formula; space group; case; experiment; theory; remark; highest optical phonon frequency at Γ [cm-1]
MgBa₂N₆C₆O₆; R3̄, no. 148; -; -; MACE-MPA-0 (machine-learned potential); without LO-TO splitting; 1504
TiV3C2; P3m1; -; -; GGA-PBEsol; without LO-TO splitting; 691
Ti₃Zr₃Te₄; Amm2, no. 38; +2% strain along the [100] axis, no transverse cell relaxation; -; rVV10; without LO-TO splitting; 232
Pt6AuMn; Fm-3m; -; -; PET-OMat-S (machine-learned potential); "not the ground state; without LO-TO splitting"; 184
Cr₇Nb; I4/mmm, no. 139; -; -; r²SCAN; without LO-TO splitting; 339
BiCo₄In₄Sb₃; P4̄3m, no. 215; -1% axial strain in the [110] direction; -; GGA-PBEsol; without LO-TO splitting; 202
L12 TaCo3; Pm-3m; -0.75% biaxial strain in the (001) plane; -; GGA-PBEsol; without LO-TO splitting; 272
YCa₂S₃; P3̄m1, no. 164; -; -; PET-OMat-S (machine-learned potential); without LO-TO splitting; 295
cesium azide (CsN₃); R3̄m, no. 166; -; CsN3 (I4/mcm): highest zone-centre phonon = 2022 cm⁻¹ (azide antisymmetric stretch (nu3), infrared active); PET-OMAD-S (machine-learned potential); without LO-TO splitting; 2101
strontium peroxide (SrO₂); Cmcm, no. 63; -3% strain along the [100] axis, no transverse cell relaxation; unstrained SrO2 (I4/mmm): highest zone-centre phonon = 865 cm⁻¹ (powder, Raman); GAM; without LO-TO splitting; 843
SnCa₄P; P4/mmm, no. 123; -; -; GGA-PBEsol; without LO-TO splitting; 210
nickel disilicide (NiSi₂); Fm3̄m, no. 225; [110]–[001] shear strain: +2.25%; -; MACE-MPA-0 (machine-learned potential); without LO-TO splitting; 277
HfRb₂Cl₂Br₄; C2/m, no. 12; -; -; PET-MAD-S 1.6+D3(BJ) (machine-learned potential); without LO-TO splitting; 302
Rb₃AsSe₄; I4̄3m, no. 217; -; -; BEEF-vdW; without LO-TO splitting; 255
Al₉Mo₂Ti; Fmmm, no. 69; -; -; GGA-PBEsol; without LO-TO splitting; 406
SnCdSeO₆; P312, no. 149; -; -; LDA; without LO-TO splitting; 667
monoclinic nickel diphosphide; -; (010) biaxial strain, ε = -1.5%; -; PET-OMat-S (machine-learned potential); without LO-TO splitting; 466
PdTa₄; Fmmm, no. 69; -; -; HISS; without LO-TO splitting; 186
AgIr₂In₃; P4/mmm, no. 123; -; -; LDA; without LO-TO splitting; 196
CaSrO₂; I4₁/amd, no. 141; -; -; r²SCAN; without LO-TO splitting; 359
delafossite CuScO₂; R3̄m, no. 166; -; -; r²SCAN; without LO-TO splitting; 701
HfTeHBr; R3m, no. 160; -; -; r²SCAN+D3(BJ); without LO-TO splitting; 1073
AlZn₂Mo; P4/mmm, no. 123; -; -; PET-OMAD-S (machine-learned potential); without LO-TO splitting; 337
Sb2O2Te; I4/mmm; -; -; HSE06; without LO-TO splitting; 378
silicon ditelluride (SiTe₂); I4̄2d, no. 122; +1.6% axial strain in the [001] direction; -; GGA-PBEsol; without LO-TO splitting; 373
Al₂LiNaTe₄; I4̄, no. 82; -; -; r²SCAN+D3(BJ); without LO-TO splitting; 331
Ca₅Sr₃As₄; C2, no. 5; -; -; GGA-PBEsol; without LO-TO splitting; 219
AuYC₂; Amm2, no. 38; -; -; GGA-PBEsol; "doubtful: it relaxed to a cell whose proportions differ from the given one's by over 8%; without LO-TO splitting"; 1296
ZnCuPtSc; I4̄m2, no. 119; with the lattice vectors of ScPtPdZn; -; HSE06; without LO-TO splitting; 259
Pd₃Pt₄Si; I4/mmm, no. 139; [110]–[001] shear strain: +2.25%; -; PET-OMat-S (machine-learned potential); without LO-TO splitting; 242
SrBa₂As₂; P3̄m1, no. 164; (0001) biaxial strain, ε = -0.75%; -; GGA-PBEsol; without LO-TO splitting; 147
CuRhTi; C2/c, no. 15; -; -; HSE06; without LO-TO splitting; 282